Calculations on orthorhombic Li$_{3}$NpS$_{4}$ [Pmmm, #47] with DFT (r2SCAN) yield a magnetic moment per atom of 0.25 μ_B/atom.

With r2SCAN+rVV10, we obtain for orthorhombic Ge$_{2}$SeTe [Pmn2$_{1}$, #31] ((010) plane strained biaxially by +1.2%) a computed VBM–CBM gap of 0.74 eV.

Calculations on RbRuO3 [R-3m] (on the lattice of KRuO3) with DFT-LDA yield a near-Fermi-level density of states (DOS, window half-width ≈ 0.2 eV) of 0.462 states/eV per atom.

With N12, we obtain for orthorhombic Hg$_{6}$SSe$_{2}$Te$_{3}$ [Pmm2, #25] a Voigt–Reuss–Hill shear modulus of 13.91 GPa, an isotropic Young's modulus in the Voigt–Reuss–Hill (VRH) scheme of 37.58 GPa, a Poisson's ratio from the Hill-averaged bulk and shear moduli of 0.350, an aggregate compressional wave velocity V$_{P}$ of 2.795 km/s, an aggregate shear-wave velocity V$_{S}$ of 1.341 km/s and a Debye temperature (elastic) of 141.7 K.

With WC, we obtain for monoclinic Ca$_{4}$HfPtO$_{8}$ [P2/m, #10] ((010) plane strained biaxially by -4.5%) a computed lowest direct bandgap of 1.016 eV.

Calculations on Pt2Co5Ni3 [P3m1] with DFT (PBEsol) yield a volume per atom of 11.6 Å^3/atom.

Calculations on triclinic C$_{9}$H$_{6}$FNO$_{3}$Se [P$\bar{1}$, #2] (at the lattice parameters of C$_{9}$H$_{6}$FNO$_{3}$S) with r2SCAN+D3(BJ) (remark: doubtful) yield a m$_{e}$* of 3.13 mₑ.

In experiments on unstrained UPtIn (Fe2P type, P-62m), c = 4.058 Å. With DFT (PBEsol), we obtain for hexagonal UPtIn [P$\bar{6}$2m, #189] ((10$\bar{1}$0) plane strained biaxially by +3%) a unit-cell parameter c of 4.252 Å, a calculated density of 14.15 g cm⁻³, an average nearest-neighbor distance of 2.827 Å, a minimum first-shell distance around U of 2.971 Å, a maximum first-shell U–neighbour separation r$_{max}$ of 3.421 Å and an ε$_{zz}$ (z normal to the (10$\bar{1}$0) plane) of -3.493 %.

With DFT (PBEsol), we obtain for Ti2ReSe2Te4 [P3m1, #156] a magnetic moment per atom of 0.02 μ_B/atom.

With DFT (r2SCAN), we obtain for tetragonal SrLa$_{2}$S$_{2}$F$_{4}$ [I4/mmm, #139] (remark: without LO-TO splitting) a highest phonon wavenumber at q = 0 (without LO–TO splitting) of 381 cm-1.

Calculations on rhombohedral NiMoF$_{6}$ [R$\bar{3}$, #148] (uniaxial [0001] strain of +1.2%) with DFT (PBEsol) yield a volume per atom of 12.7 Å^3/atom.

With rev-vdW-DF2, we obtain for cubic Pd$_{3}$Si [Pm$\bar{3}$m, #221] (at the lattice parameters of Ni$_{3}$Si) an elastic constant C$_{44}$ of 295.5 GPa, a Poisson's ratio from the Hill-averaged bulk and shear moduli of 0.365, an aggregate compressional wave velocity V$_{P}$ of 8.577 km/s, an aggregate shear-wave velocity V$_{S}$ of 3.949 km/s and a Debye temperature (elastic) of 602.9 K.

With LDA+SOC, we obtain for hexagonal HfSe [P6$_{3}$/mmc, #194] (at the lattice parameters of TiSe) a near-Fermi-level density of states (DOS, window half-width ≈ 0.2 eV) of 0.304 states/eV per atom.

With DFT (r2SCAN), we obtain for melilite-type Sr$_{2}$MnGe$_{2}$OS$_{6}$ (AFM stacking of FM (100) layers) a maximum atom-resolved spin moment of 4.325 μB and an E − E$_{FM}$ (FM-initialized reference) of -12.48 meV per Mn atom.

Calculations on rhombohedral MgHg$_{3}$S$_{4}$ [R3m, #160] (+2.4% (0001) biaxial strain, out-of-plane dimension fixed) with DFT (r2SCAN) yield a strain energy of 11.38 meV per atom and a mean in-plane normal stress in the tension-positive convention of 2.931 GPa.

With v2-sregTM, we obtain for tetragonal InAlB$_{2}$N$_{4}$ [I$\bar{4}$2m, #121] (remark: doubtful) a directional harmonic mean hole mass ⟨1/m$_{h}$*⟩⁻¹ of 0.622 mₑ.

With SCAN, we obtain for hexagonal SnGe$_{2}$ [P6$_{2}$22, #180] a volume per atom of 21.4 Å^3/atom.

Calculations on tetragonal La$_{4}$Pd$_{5}$In [P4/mmm, #123] with hybrid DFT (HSE06) yield a near-Fermi-level density of states (DOS, window half-width ≈ 0.2 eV) of 0.593 states/eV per atom.

Calculations on monoclinic Ba$_{2}$SrIn$_{2}$As$_{4}$ [C2/m, #12] ((001) plane strained biaxially by +0.8%) with DFT (r2SCAN) yield a volume per atom of 30.8 Å^3/atom.

With hybrid DFT (HSE06), we obtain for monoclinic Sc$_{3}$Au$_{2}$Al$_{4}$ [C2/m, #12] (at the lattice parameters of Sc$_{3}$Au$_{2}$Ga$_{4}$) a computed VBM–CBM gap of 0.00 eV.

Calculations on tetragonal Sr$_{2}$ZrPdO$_{6}$ [P4/mmm, #123] (P4/mmm chemical order, 33% hetero-pairs) with PBEsol+DMFT yield a maximum PM-phase persistent d-shell moment of 0.013 μB, a maximum equal-time d-shell moment of 1.106 μB and a quasiparticle mass renormalisation of 1.019.

With hybrid DFT (HSE06), we obtain for tetragonal Ti$_{5}$Nb$_{4}$Ir [P4/mmm, #123] (at the lattice parameters of Ti$_{5}$Mo$_{4}$Ir) a computed VBM–CBM gap of 0.00 eV.

Calculations on cubic Hf$_{3}$VN [Pm$\bar{3}$m, #221] with DFT (r2SCAN) yield a near-Fermi-level density of states (DOS, window half-width ≈ 0.2 eV) of 0.689 states/eV per atom.

With hybrid DFT (HSE06), we obtain for triclinic NaAgI$_{6}$ [P$\bar{1}$, #2] (+1.5% (001) biaxial strain, out-of-plane dimension fixed) an average nearest-neighbor distance of 2.767 Å, a minimum first-shell distance around I of 2.689 Å and a maximum first-shell I–neighbour separation r$_{max}$ of 2.720 Å.

Calculations on tetragonal BaSc$_{2}$SnO$_{6}$ [P4/mmm, #123] with MACE-MPA-0 (machine-learned potential) yield a lowest Γ-point phonon frequency excluding acoustic modes (imaginary reported as negative) of -182.0 cm-1.

With DFT (r2SCAN), we obtain for hexagonal TaNbIr$_{6}$ [P$\bar{6}$m2, #187] (+4.5% (0001) biaxial strain, out-of-plane dimension fixed) a near-Fermi-level density of states (DOS, window half-width ≈ 0.2 eV) of 0.414 states/eV per atom, a strain energy of 132.7 meV per atom and a mean in-plane normal stress in the tension-positive convention of 28.07 GPa.

With TPSSh, we obtain for cubic NaSrHfNbO$_{6}$ [F$\bar{4}$3m, #216] a computed VBM–CBM gap of 3.47 eV.

Calculations on monoclinic FeMoSe$_{4}$ [P2/c, #13] with DFT (PBEsol) yield a lowest Γ-point phonon frequency excluding acoustic modes (imaginary reported as negative) of 103.8 cm-1.

When unstrained SiO2 (rutile (stishovite), P42/mnm) is measured, the highest zone-centre phonon is 967 cm⁻¹ (Raman scattering). With DFT (r2SCAN), we obtain for cubic SiO$_{2}$ [Ia$\bar{3}$d, #230] ((111) plane strained biaxially by -1.5%) (remark: without LO-TO splitting) a highest phonon wavenumber at q = 0 (without LO–TO splitting) of 1235 cm-1.

Calculations on tetragonal Zr$_{2}$PdSi$_{2}$ [P4/mbm, #127] with r2SCAN+rVV10 yield a computed VBM–CBM gap of 0.00 eV.

With DFT (PBEsol), we obtain for monoclinic VMo$_{2}$NbO$_{8}$ [P2/m, #10] ((100) plane strained biaxially by +0.5%) a near-Fermi-level density of states (DOS, window half-width ≈ 0.4 eV) of 0.575 states/eV per atom, a strain energy of 0.414 meV per atom and a mean in-plane normal stress in the tension-positive convention of 1.420 GPa.

Calculations on tetragonal EuMnAlIn$_{2}$ [P4/mmm, #123] with DFT (PBEsol) yield an E$_{f}$ of -0.12 eV per atom.